{"formula": "BaPdN", "sg": "#131", "xc": "r2SCAN+SOC", "density of states within about 0.2 eV of the Fermi level [states/eV per atom]": 0.421}
{"formula": "NbPd2Al", "sg": "#123", "case": "under 4 GPa pressure", "xc": "HISS", "remark": "without LO-TO splitting", "top optical phonon [cm⁻¹]": 321}
{"formula": "Zn3HgS4", "sg": "#215", "xc": "GGA-PBEsol", "energy of formation [eV per atom]": -0.7}
{"formula": "h-BN", "xc": "rVV10", "volume [Å³ per atom]": 9, "experiment": "volume 9.04 Å³/atom (diffraction)"}
{"formula": "Cu3Cd", "sg": "#221", "case": "with the lattice vectors of Au3Cd", "xc": "HSE", "theoretical band gap [eV]": 0.0}
{"formula": "NbCu2Pt", "sg": "#123", "xc": "GGA-PBEsol", "resistivity times mean free path, ρλ (in the basal plane) [10⁻¹⁶ Ω m²]": 5.873, "Poisson's ratio (Hill average)": 0.440, "longitudinal speed of sound in a polycrystal [km/s]": 4.308, "transverse speed of sound in a polycrystal [km/s]": 1.412, "elastic Debye temperature [K]": 198.0}
{"formula": "Ti4WPd3", "sg": "#123", "xc": "r2SCAN+SOC", "volume [Å³ per atom]": 16}
{"formula": "Mg4SnTe5", "sg": "#71", "xc": "PET-OMAD-S (machine-learned potential)", "volume [Å³ per atom]": 27}
{"formula": "rhombohedral alite (Ca3SiO5)", "case": "+1% axial strain in the [0001] direction", "xc": "GGA-PBEsol", "static permittivity": 10}
{"formula": "SrCaS2", "sg": "#166", "case": "(10-10) plane strained biaxially by +2%", "xc": "r²SCAN", "volume [Å³ per atom]": 26}
{"formula": "Sc3ZrCu2", "sg": "P4/mmm", "case": "+1.2% biaxial strain in the (001) plane", "xc": "HSE", "density of states within about 0.2 eV of the Fermi level [states/eV per atom]": 0.764, "energy relative to the unstrained cell [meV/atom]": 2.753, "mean in-plane stress, positive in tension [GPa]": 1.712}
{"formula": "In2Al4N3Sb3", "sg": "#156", "xc": "r²SCAN", "density of states within about 0.4 eV of the Fermi level [states/eV per atom]": 0.172}
{"formula": "Mg2Cd4TeSSe4", "sg": "#12", "xc": "mBEEF", "volume [Å³ per atom]": 23}
{"formula": "V3W5", "sg": "#229", "xc": "PET-OMAD-S (machine-learned potential)", "energy of formation [eV per atom]": -0.1}
{"formula": "AgIn2AsTe2", "sg": "I-4m2", "xc": "HSE", "energy of formation [eV per atom]": -0.4}
{"formula": "ThTeF2", "sg": "#59", "xc": "HSE", "lowest optical phonon at the zone centre (negative if imaginary) [cm⁻¹]": 63.63}
{"formula": "GeSi6C", "sg": "#160", "case": "under 10 GPa pressure", "xc": "SevenNet-0 (machine-learned potential)", "volume [Å³ per atom]": 17}
{"formula": "RuCo2Ga", "sg": "Fm-3m", "xc": "PET-OMat-S (machine-learned potential)", "elastic constant C11 [GPa]": 184.6, "elastic constant C12 [GPa]": 191.5, "elastic constant C44 [GPa]": 113.6}
{"formula": "Au2Al", "sg": "#36", "xc": "rVV10", "energy of formation [eV per atom]": -0.3, "experiment": "Au2Al (γ): formation enthalpy -104.7 kJ/mol"}
{"formula": "SrCuSi", "sg": "P-6m2", "xc": "WC", "resistivity times mean free path, ρλ (in the basal plane) [10⁻¹⁶ Ω m²]": 10.41, "resistivity times mean free path, ρλ (along c) [10⁻¹⁶ Ω m²]": 37.47}
{"formula": "Ca2PdNiZn", "sg": "Imm2", "case": "at 5 GPa", "xc": "r²SCAN", "remark": "without LO-TO splitting", "top optical phonon [cm⁻¹]": 237}
{"formula": "Ag2PdS2", "sg": "#36", "xc": "r2SCAN+rVV10", "energy of formation [eV per atom]": -0.3}
{"formula": "Ba2ZrTiN4", "sg": "#99", "xc": "DD-RSH-CAM", "theoretical band gap [eV]": 2.4}
{"formula": "Hg4STe3", "sg": "#160", "case": "with the lattice vectors of Cd4STe3", "xc": "r²SCAN", "mean distance to the nearest neighbour [Å]": 2.729, "mean distance from the Hg site to its 4 nearest neighbours [Å]": 2.771}
{"formula": "Al4N3P", "sg": "Cm", "xc": "HISS", "mean electron mass [electron masses]": 0.32}
{"formula": "LaAgAl6", "sg": "#123", "xc": "GGA-PBEsol", "resistivity at 300 K [μΩ cm]": 26}
{"formula": "Zr2Zn2Sn", "sg": "#65", "xc": "HSE03", "remark": "without LO-TO splitting", "top optical phonon [cm⁻¹]": 252}
{"formula": "AlNbO4", "sg": "#216", "xc": "evGW0@PBEsol", "theoretical smallest direct gap [eV]": 7.633}
{"formula": "Pd4AuIn", "sg": "#12", "xc": "vdW-DF-cx", "remark": "doubtful: it includes the strain energy of another functional's geometry", "energy of formation [eV per atom]": -0.3}
{"formula": "CsRbMg2As2", "sg": "P4mm", "xc": "DD-RSH-CAM", "theoretical band gap [eV]": 1.9}
{"formula": "MgCd2HgTe4", "sg": "#111", "case": "under 1 GPa pressure", "xc": "MACE-MPA-0 (machine-learned potential)", "volume [Å³ per atom]": 35}
{"formula": "ScW2Al4", "sg": "#139", "xc": "GGA-PBEsol", "energy of formation [eV per atom]": -0.3}